crystal; symmetry; case; theory; remark; result; measured
hexagonal ScTlS2; P63/mmc, No. 194; -; B3LYP; -; calculated band gap E_g 1.9 eV; band gap 1.51 eV (optical)
monoclinic In2GaAlO6; Cm, No. 8; (001) in-plane biaxial strain of +3%; GGA-PBE; -; mean atomic volume 13 A^3/atom; -
monoclinic MnSeTe; P21/c, No. 14; uniaxial strain ε = +2.4% along [001]; LAK; -; magnetization M 0.3 μB/atom; -
hexagonal Mg2TeSe; P-6m2, No. 187; -; revTPSS; -; average electron effective mass 0.33 m_0; -
rock-salt ScN; Fm-3m; +3% biaxial strain in the (001) plane; GGA-PBEsol; -; lowest zone-centre optic mode frequency (negative when imaginary) 199.9 1/cm; -
orthorhombic CsSmMnSe4; P212121, No. 19; -; GGA-PBE; -; formation energy per atom -1.4 eV atom⁻¹; -
trigonal CdSiNSb; P3m1, No. 156; uniaxial strain ε = +0.75% along [1-100]; GGA-PBE; -; mean atomic volume 22 A^3/atom; -
monoclinic TiVSi4; P2/c, No. 13; uniaxial strain ε = -1% along [100]; CHGNet 0.3.0 (machine-learned potential); -; mean atomic volume 13 A^3/atom; -
chalcopyrite cadmium silicon arsenide; -; -; r²SCAN; -; average electron effective mass 0.08 m_0; -
tetragonal MgVO2S; P4/mmm, No. 123; -; MACE-MPA-0 (machine-learned potential); -; bulk modulus B_0 88 GPa; -
Zr2As3PS12; Pm; -; GGA-PBEsol; -; calculated minimum direct band gap 1.095 eV; -
trigonal Sr3MgNb2O9 (strontium magnesium niobate); P-3m1, No. 164; -; SCAN; -; calculated band gap E_g 3.2 eV; -
rhombohedral GeTiO3; R-3, No. 148; (0001) in-plane biaxial strain of -1%; GGA-PBEsol; -; orientationally averaged effective hole mass (harmonic average) 0.577 m_0; -
hexagonal SrTiO3 (strontium titanate); P63/mmc, No. 194; (0001) in-plane biaxial strain of +2.4%; CHGNet 0.3.0 (machine-learned potential); -; mean atomic volume 13 A^3/atom; unstrained SrTiO3 (Pm-3m): volume 11.85 Å³/atom (diffraction)
tetragonal zirconia; -; -; MACE-MPA-0+D3(BJ) (machine-learned potential); -; "modulus of rigidity (Hill average) 52.20 GPa; isotropic Young's modulus in the Voigt–Reuss–Hill (VRH) scheme 143.5 GPa; elastic tensor component C11 328.4 GPa; elastic tensor component C12 230.2 GPa; elastic tensor component C13 78.29 GPa; elastic tensor component C33 314.1 GPa"; "Young's modulus 200 GPa (tetragonal, ceramic); ZrO2 (baddeleyite, P21/c): shear modulus 97 GPa"
orthorhombic NbTaCSi; Pmm2, No. 25; -; GGA-PBEsol; -; mean atomic volume 14 A^3/atom; -
NbWMo2S8; P3m1; +2.25% biaxial strain in the (0001) plane, other dimensions held; PBE+D3(BJ); doubtful: the average over energy may be far from the value at the Fermi level itself, and can even change the other way; N(E) within ~0.4 eV of E_F 0.193 states/eV per atom; -
rhombohedral LiAlSe2 (lithium aluminum selenide); R-3m, No. 166; -; optB88-vdW; -; "orientationally averaged effective hole mass (harmonic average) 0.525 m_0; modulus of rigidity (Hill average) 37.56 GPa; isotropic Young's modulus in the Voigt–Reuss–Hill (VRH) scheme 90.51 GPa; elastic tensor component C11 129.1 GPa; elastic tensor component C12 31.77 GPa"; -
tetragonal Zn4ZrSb2As2; P4/mmm, No. 123; (001) in-plane biaxial strain of -3%; GGA-PBEsol; -; "lattice parameter a 3.817 angstrom; c 12.93 angstrom; density 6.578 g/cm3; mean distance to the closest neighbouring atom 2.625 angstrom; shortest Zn–X distance (X in the first shell) 2.594 angstrom; distance from zinc to the furthest atom in its first coordination sphere 2.699 angstrom"; -
CaNiP2O7; P-1; -; r²SCAN; -; magnetization M 0.2 μB/atom; -
cubic Rb2PtH6; Fm-3m, No. 225; -; GGA-PBEsol; -; "lowest zone-centre optic mode frequency (negative when imaginary) 76.29 1/cm; mean high-frequency relative permittivity 2.804; orientationally averaged refractive index in the long-wavelength limit 1.675; extraordinary minus ordinary refractive index 0.000"; -
Cd2SnZnO4; Pmm2; -1.5% uniaxial strain along [001]; r²SCAN; -; calculated band gap E_g 1.1 eV; -
Na7LiB4O10; P1; -2% biaxial strain in the (001) plane; HSE06@PBE; -; calculated minimum direct band gap 5.527 eV; -
monoclinic AlBAs2; Cm, No. 8; -; GGA-PBEsol; -; mean atomic volume 19 A^3/atom; -